DFT results

barium aluminum zirconium oxide (BaAl2ZrO6) (R32) | PBE0 | computed band gap: 5.29 eV
CuPt-ordered GaP0.5As0.5 | HSE06@PBE | computed band gap: 1.46 eV; vs measured: GaP0.5As0.5 (alloy, F-43m): band gap = 2.0 eV (300 K)